zirconium disilicide in P6₂22, no. 180; HSE06; C33 386.1 GPa; C44 89.73 GPa; polycrystalline Poisson's ratio ν (Hill average) 0.191; polycrystalline longitudinal sound velocity 7.665 km/s; transverse wave speed cT in a polycrystalline solid 4.739 km/s; Debye temperature from elastic wave velocities 611.8 K [measured: ZrSi2 (Cmcm): Poisson's ratio 0.22, Debye temperature 678 K]
MnS2 in Fmm2; PBEsol+SOC; DOS within ~0.2 eV of EF 0.855 states/eV per atom; maximum site-projected spin moment 2.451 Bohr magnetons; largest orbital moment magnitude on any atom 0.003 Bohr magnetons [measured: MnS2 (pyrite, Pa-3): ordered moment 5 μB (for Mn)]
Sc₂C₃N₆ in R3̄c, no. 167, at p = 2.5 GPa; HSE06; ΔV/V -3.273 %
Mn₄Ta₂GeSi in P4/mmm, no. 123; PBEsol; volume per atom 12.6 Å³/atom
AgMg₂O₆Br in R3, no. 146; SevenNet-l3i5 (machine-learned potential); isotropic shear modulus μ (Hill approximation) 46.14 GPa; modulus of elasticity (Hill average) 123.0 GPa; C11 218.3 GPa; C12 129.7 GPa; C13 72.37 GPa; C33 156.8 GPa
silicon sesquitelluride in P3̄1m, no. 162, sheared by +1.5% between the [11̄00] and [112̄0] axes; r²SCAN+rVV10; calculated band gap Eg 0.00 eV [measured: unstrained Si2Te3 (P-31c): band gap 2.2 eV]
AuAlB₄ in P6/mmm, no. 191, in the MgAuB₄ lattice; PBEsol; DOS within ~0.2 eV of EF 0.149 states/eV per atom
CuCoBa₂N in P4/mmm, no. 123; PBEsol; volume per atom 21.9 Å³/atom
TiNb4C4 in I4/m, +2% uniaxial strain along [110], other dimensions held; vdW-DF-C09; calculated band gap Eg 0.00 eV
NbKS₂ in P6̄m2, no. 187; vdW-DF-C09; volume per atom 19.6 Å³/atom [measured: NbKS2 (P63/mmc): volume 19.65 Å³/atom (diffraction)]
InB2N2P in P3m1; HSE06 (remark: doubtful: it includes the strain energy of another functional's geometry); heat of formation 0.02 eV/atom
AlPGeS in P3m1, no. 156; r²SCAN+D3(BJ); heat of formation -0.56 eV/atom
NiO in Fm-3m; r2SCAN (remark: not the ground state); volume per atom 9.2 Å³/atom [measured: volume 9.11 Å³/atom (diffraction)]
PdCo2Pt5Ni2 in P2/m; r²SCAN+rVV10; volume per atom 13.5 Å³/atom
Hg2Zn3S2Se3 in Imm2; HSE06; calculated smallest valence-to-conduction band gap at the same k-point 1.022 eV; hole effective mass mh* harmonically averaged over directions 0.281 m₀
Ni₂PdTa₃ in P4/mmm, no. 123; PBEsol (remark: without LO-TO splitting); top zone-centre optical mode 232 cm-1